First-principles data

We ran MACE-MPA-0 (machine-learned potential) on tetragonal InTe (space group I4/mcm) and found that its average volume per atom is 33.9 Å³ per atom. When InTe (Fm-3m) is measured, the volume is 29.22 Å³/atom (diffraction).

We ran GGA-PBE on the (11-20) surface of SrAu₂ intermetallic (space group P6/mmm) (slab thickness = 9.6 Å) and found that its average nearest-neighbour interatomic distance is 2.935 Å, its film thickness t from the outermost nuclear positions is 7.198 Å and its shortest nearest-neighbor distance is 2.716 Å.

We ran r²SCAN on a neutral oxygen-site vacancy (V_O) (5-fold site) in potassium niobium oxide KNbO₃ (space group Amm2) (30-atom simulation cell, with respect to the elemental phases) and found that its ΔE_f is 6.16 eV.

We ran PBE0@PBE on the (001) surface of thallium chloride TlCl (space group Fm-3m) (slab thickness = 6.5 Å) and found that its electron affinity is 1.67 eV.

We ran GGA-PBE on W₂GeSi₃ (space group Cmmm) (remark: doubtful: it includes the strain energy of another functional's geometry) and found that its formation energy per atom is -0.21 eV/atom.

When neutral titanium on the platinum site (Ti_Pt) (next to 3 Ge, 1 Si and 4 Ti) in Pt₂Ti₂GeSi (space group R3m) (24 atoms per supercell) is calculated with GGA-PBEsol, the mean radial shift ⟨Δr⟩ of the defect's first neighbours (negative if inward) is 0.003 Å and the max. displacement of host atoms is 0.038 Å.

We ran PET-OMAD-S (machine-learned potential) on the scandium indium nitride Sc₃In₂N₅ (space group C2/m) and found that its formation energy per atom is -1.16 eV/atom.

We ran DFT-LDA on the (11-20) surface of gallium aluminum phosphide GaAlP₂ (space group P3m1) (slab thickness = 3.8 Å) and found that its surface energy γ is 0.82 J/m².